| Crystal | Symmetry | System | Method | Average volume per atom [Å^3/atom] | expt. |
|---|---|---|---|---|---|
| MgZn2O3 | I-4m2 | at 15 GPa | r²SCAN | 10.8 | - |
| monoclinic RbLiZnS2 | C2/c | +1.5% isotropic strain within the (100) plane | r²SCAN | 22.6 | - |
| hexagonal indium monosulfide | P63/mmc | - | DFT-LDA | 24.8 | InS (Pnnm): volume 23.29 Å³/atom (diffraction) |
| rhombohedral Ti2Pd2GeSi | R3m | - | GGA-PBEsol | 16.7 | - |